Simulation summary

crystal; symmetry; system; method; remark; result; observed
ordered AlAs0.5Sb0.5; #115; -; DFT-PBE; doubtful; "relative permittivity εr (electronic contribution, averaged over directions) 11.24; directionally averaged long-wavelength refractive index 3.353"; -
WN2; #227; -; DFT-PBE; doubtful; "relative permittivity εr (electronic contribution, averaged over directions) 12.08; directionally averaged long-wavelength refractive index 3.476"; -
CaO2; #139; -; DFT (LDA); -; "relative permittivity εr (electronic contribution, averaged over directions) 3.511; directionally averaged long-wavelength refractive index 1.874; birefringence n∥ − n⊥ relative to the optic axis 0.046"; refractive index 1.895 (tetragonal, at 589 nm)
TiO2; #227; -2.4% strain applied along the [001] axis; DFT-PBE; -; "relative permittivity εr (electronic contribution, averaged over directions) 3.224; directionally averaged long-wavelength refractive index 1.796; birefringence n∥ − n⊥ relative to the optic axis -0.033; lowest Γ-point phonon frequency excluding acoustic modes (imaginary reported as negative) 12.17 1/cm"; "unstrained TiO2 (anatase, I41/amd): refractive index 2.554 (at 589 nm); unstrained TiO2 (rutile, P42/mnm): electronic permittivity 7.3 (square of refractive index), size of the birefringence 0.287 (mean value)"
zinc-blende ZnSe; F-43m; +2% biaxial strain in the (111) plane, other dimensions held; DFT-PBE; doubtful; "relative permittivity εr (electronic contribution, averaged over directions) 7.580; directionally averaged long-wavelength refractive index 2.753"; unstrained ZnSe (F-43m): electronic permittivity 6.2, refractive index 2.61 (at 600 nm, CVD material)
Li2SiO3; #36; biaxially strained by -1.6% in the (100) plane; DFT-PBE; -; "relative permittivity εr (electronic contribution, averaged over directions) 2.725; directionally averaged long-wavelength refractive index 1.651"; unstrained Li2SiO3 (Cmc21): refractive index 1.584 (at 589 nm, least principal value)
CaC2-type BaC2; -; -; DFT-PBEsol; -; relative permittivity εr (electronic contribution, averaged over directions) 3.510; -
HfMoO5; #6; -; DFT-PBE; doubtful; "relative permittivity εr (electronic contribution, averaged over directions) 6.178; directionally averaged long-wavelength refractive index 2.486"; -
rutile GeO2; P42/mnm; at 6 GPa; DFT (LDA); -; "relative permittivity εr (electronic contribution, averaged over directions) 4.313; directionally averaged long-wavelength refractive index 2.077"; "GeO2 (P42/mnm) at ambient pressure: electronic permittivity 4.1 (in the basal plane); GeO2 (tetragonal, rutile, P42/mnm) at ambient pressure: refractive index 2.05"
ordered Mg0.25Zn0.75O; #156; biaxially strained by +1.2% in the (0001) plane; DFT-PBE; doubtful; "relative permittivity εr (electronic contribution, averaged over directions) 4.420; directionally averaged long-wavelength refractive index 2.102"; -
wurtzite ZnO; P63mc; +0.5% uniaxial strain along [0001]; DFT-PBE; doubtful; relative permittivity εr (electronic contribution, averaged over directions) 5.677; unstrained ZnO (wurtzite, P63mc): electronic permittivity 3.75
4H-SiC; -; -3% strain applied along the [0001] axis; DFT-PBE; -; relative permittivity εr (electronic contribution, averaged over directions) 7.035; unstrained SiC (4-layer polytype, P63mc): electronic permittivity 6.78 (along c, fit to measured refractive indices)